DFT-PBEsol predicts that a (110)-oriented film of ZnTi (about 9 Å thick, with Ni for the outermost Zn) has an electron work function of 4.17 eV.
Experiment gives Bi2O2Se (I4/mmm) an ionisation energy of 5.1 eV (n-type, valence band level). WC gives the (101) face of Bi2O2Se (I4/mmm) (11.1 Å film) an IP of 4.62 eV.
HSE06@PBE gives the (11-20) face of ordered Al0.5Ga0.5As (P3m1) (16.0 Å film) an IP of 5.47 eV.
DFT-PBEsol gives a neutral vacant Si site in B20 CoSi (P213) (32-atom cell) a mean outward relaxation of the nearest neighbours around the defect of -0.018 Å and a largest displacement magnitude among host-lattice atoms of 0.087 Å.
DFT-PBEsol predicts that Ta2HfC3 (P-3m1) has an elastic tensor component C33 of 569.8 GPa and an elastic tensor component C44 of 265.0 GPa.
vdW-DF-cx gives an O-for-F substitution in RhF3 (R-3c) (16.7% O) a net spin magnetisation per cell of 1 μ_B and a maximum atom-resolved spin moment of 0.434 μ_B.
DFT-PBEsol predicts that the (100) face of ordered Sc0.5Ga0.5N (Pmn21) (8.3 Å film) has an IP of 4.53 eV.
When AuK5As2 (P63/mmc) is measured, a = 5.73, c = 19.216 Å (single crystal, single-crystal X-ray diffraction). DFT-PBEsol predicts that AuK5As2 (P63/mmc) has a cell parameter a of 5.685 Å and a unit-cell edge length c of 19.16 Å.
EAM (force field) gives the (010) surface of Fe3Co (Cmmm) (4.0 Å film) a surface energy σ of 1.61 J m-2.
DFT-PBEsol gives Co3Ga (P63/mmc) an atomic volume of 11.0 A^3/atom.
PBE+D3(BJ) gives an In-for-Ti substitution in PtTiS4 (P-3m1) (1 in 4) a mean density of states in a window of roughly ±0.4 eV centred on EF of 0.180 states/eV per atom.
DFT-PBE predicts that the (010) face of Al3Cu (C2/m) (7.0 Å film) has an electron work function of 3.95 eV.